First-principles data

Compound	Space group	Case	Functional	Remark	Result	measured
GaAlSb2	P2/m	-	DFT (PBEsol)	without LO-TO splitting	highest zone-center phonon 372 cm⁻¹	-
orthorhombic BaTiO$_3$	-	+1.5% uniaxial deformation along [001], cell otherwise fixed	DFT (PBEsol)	-	lowest optical phonon at the zone centre (negative if imaginary) -43.27 cm⁻¹; mean electronic relative permittivity 5.857; long-wavelength refractive index (mean over directions) 2.420	unstrained BaTiO3 (orthorhombic, Amm2): refractive index 2.395 (at 589 nm, least principal value); unstrained BaTiO3 (tetragonal perovskite, P4mm): electronic permittivity 5.3 (single crystal, ellipsometry)
C40 TaSi$_2$	P6$_4$22, No. 181	-	rSCAN	-	computed band gap 0.0 eV	band gap 0 eV (a metal, no gap)
HfSnSSe$_3$	P3m1, No. 156	+2% isotropic strain within the (0001) plane	DFT-LDA	-	electron effective mass 0.41 electron masses	-
WC-type NbN	P$\bar{6}$m2, No. 187	-4.5% biaxial (0001) strain at constant perpendicular cell length	DFT (PBEsol)	-	density of states within about 0.2 eV of the Fermi level 0.104 states/eV per atom; energy relative to the unstrained cell 126.1 meV/atom; mean in-plane stress, positive in tension -46.13 GPa	-
Zr$_4$TaC$_5$	I4/mmm, No. 139	-1.6% [100] uniaxial strain	SevenNet-0 (machine-learned potential)	-	volume 13 Å³ per atom	-
WMoO$_5$	C2/m, No. 12	C2/m configuration, 71% heteroatomic pairs	r2SCAN meta-GGA	doubtful: it includes the strain energy of another functional's geometry	energy relative to the Amm2 order -1.647 meV/atom	-
Y3InN4	Pm-3m	-	DFT (PBEsol)	-	volume 14 Å³ per atom	-
Sn3MgO4	P4mm	-	PBE+D3(BJ)	-	density 5.345 g/cm³; mean distance to the nearest neighbour 2.146 Å; lattice constant a 3.870 Å; lattice constant c 9.218 Å; mean distance from the Mg site to its 4 nearest neighbours 1.984 Å	-
Hf$_2$SnGeO$_8$	Cmmm, No. 65	+1% isotropic strain within the (001) plane	SCAN	-	computed smallest direct gap 2.481 eV	-
Sn$_2$GeSe$_3$	P$\bar{3}$m1, No. 164	-0.75% isotropic strain within the (0001) plane	DFT (PBE)	-	strain normal to the (0001) plane 0.700 %	-
ZrTa$_2$	I4/mmm, No. 139	+3% [001] uniaxial strain	EAM (force field)	-	energy relative to the unstrained cell 6.125 meV/atom; uniaxial stress, positive in tension 3.351 GPa	-
fcc Ir	Fm-3m	-	DFT (PBE)	-	volume 14 Å³ per atom	volume 14.15 Å³/atom (diffraction)
Pb$_2$ZrTiO$_6$	P4/mmm, No. 123	in the Ba$_2$ZrTiO$_6$ lattice	DFT (PBEsol)	-	mean distance to the nearest neighbour 2.172 Å; mean distance from the Pb site to its 12 nearest neighbours 2.883 Å	-
2H-WSe$_2$	P6$_3$/mmc, No. 194	+2% biaxial (0001) strain at constant perpendicular cell length	rev-vdW-DF2	without LO-TO splitting	highest zone-center phonon 294 cm⁻¹	unstrained WSe2 (P63/mmc): highest zone-centre phonon 310 cm⁻¹ (resonant Raman scattering)
SrCaPI	Pmm2, No. 25	at 3 GPa	optB88-vdW	-	volume 38 Å³ per atom	-